Simulation summary

When Mn2Sb (space group P4/nmm) (no spin) is calculated with DFT-r2SCAN, the electronic density of states near the Fermi level (within about 0.2 eV) is 1.224 states/eV per atom.
When a sheet of HfNbSe4 is calculated with SCAN (remark: doubtful), the electronic density of states near the Fermi level (within about 0.2 eV) is 0.369 states/eV per atom.
We ran DFT-PBE on Hf2TaS5Se (space group Cm) (+3% biaxial strain in the (001) plane, other dimensions held) and found that its electronic density of states near the Fermi level (within about 0.2 eV) is 0.320 states/eV per atom.
Measurements on unstrained Co0.75Mn0.25 (alloy, Fm-3m) find an ordered moment of 0.6 μB (for Co, average moment). When MnCo3 (space group P4/mmm) (-1% biaxial strain in the (001) plane) is calculated with revPBE, the electronic density of states near the Fermi level (within about 0.2 eV) is 0.854 states/eV per atom, the average band velocity magnitude at E_F is 2.597 10⁵ m/s, the spin polarization near the Fermi level is -59.61 %, the largest single-site spin moment (m_max) is 3.283 μ_B, the total energy per atom referenced to zero strain is 1.697 meV atom⁻¹ and the mean in-plane stress (negative in compression) is -2.489 GPa.
We ran MS2 on V2Ti2CN (space group Pm) and found that its electronic density of states near the Fermi level (within about 0.2 eV) is 0.535 states/eV per atom.
When rock-salt HfN (space group Fm-3m) (at 4 GPa) is calculated with DFT-PBE, the electronic density of states near the Fermi level (within about 0.2 eV) is 0.301 states/eV per atom and the average band velocity magnitude at E_F is 11.06 10⁵ m/s.
We ran LAK on Cr3MnSi4 (space group R3) (+1.6% biaxial strain in the (0001) plane, other dimensions held) and found that its electronic density of states near the Fermi level (within about 0.2 eV) is 0.489 states/eV per atom and its spin polarization near the Fermi level is 9.58 %.
When Zr2TaNb2N5 (space group R3m) (-0.75% biaxial strain in the (0001) plane) is calculated with DFT-PBEsol, the electronic density of states near the Fermi level (within about 0.2 eV) is 0.409 states/eV per atom, the total energy per atom referenced to zero strain is 1.836 meV atom⁻¹ and the mean in-plane stress (negative in compression) is -3.168 GPa.